First-principles data

| compound | symmetry | system | theory | remark | result | observed |
|---|---|---|---|---|---|---|
| rhombohedral TiW4 | R-3m, rhombohedral | - | PET-OMat-S (machine-learned potential) | - | formation energy -0.09 eV per atom | - |
| tetragonal C2GeMn6Sn | P4/mmm, tetragonal | (001)-plane biaxial strain: -4.5%, cell clamped out of plane | GGA-PBE | - | total magnetic moment per atom 0.55 μ_B/atom | unstrained MnSn0.166667Ge0.166667C0.333333 (alloy, Pm-3m): saturation moment per atom 0.144 μB (1.8 K, isothermal magnetization M(H)) |
| orthorhombic Cd3In2Pt3 | Pmm2, orthorhombic | - | MACE-MPA-0 (machine-learned potential) | - | K0 99 GPa | - |
| InGaP2 | P3m1 | - | GGA-PBEsol | without LO-TO splitting | highest-frequency Γ mode without LO–TO splitting 365 1/cm | InGaP2 (alloy, F-43m): highest zone-centre phonon 372 cm⁻¹ (infrared transmission) |
| orthorhombic niobia | Pmmn, orthorhombic | (010) in-plane biaxial strain of -1% | GGA-PBEsol | - | strain energy 2.539 meV/atom; average in-plane stress (tensile positive) -2.707 GPa | - |
| hexagonal Co5Cu | P-6m2, hexagonal | (0001) in-plane biaxial strain of -3% | SevenNet-0 (machine-learned potential) | - | strain energy 24.61 meV/atom; average in-plane stress (tensile positive) -12.23 GPa | - |
| DyBi2O4Cl | P4/mmm | - | r²SCAN | - | total magnetic moment per atom 0.62 μ_B/atom | - |
| RuNiSi2 | P4/mmm | at 3 GPa | GGA-PBEsol | without LO-TO splitting | highest-frequency Γ mode without LO–TO splitting 460 1/cm | - |
| orthorhombic Rb2S5Si3Sr8 | Fmm2, orthorhombic | - | GGA-PBEsol | doubtful: it includes the strain energy of another functional's geometry | formation energy -0.96 eV per atom | - |
| zinc-blende GeSn | - | (110) in-plane biaxial strain of -0.5% | GFN1-xTB (tight binding) | - | strain energy 0.386 meV/atom; average in-plane stress (tensile positive) -0.465 GPa | - |
| tetragonal lanthanum silver oxysulfide | I-4m2, tetragonal | - | r²SCAN | - | calculated smallest valence-to-conduction band gap at the same k-point 1.966 eV | - |
| tetragonal BCuS2 | I-42d, tetragonal | (001) in-plane biaxial strain of +2.4% | DFT-LDA | - | electron effective mass m* 0.43 m0 | - |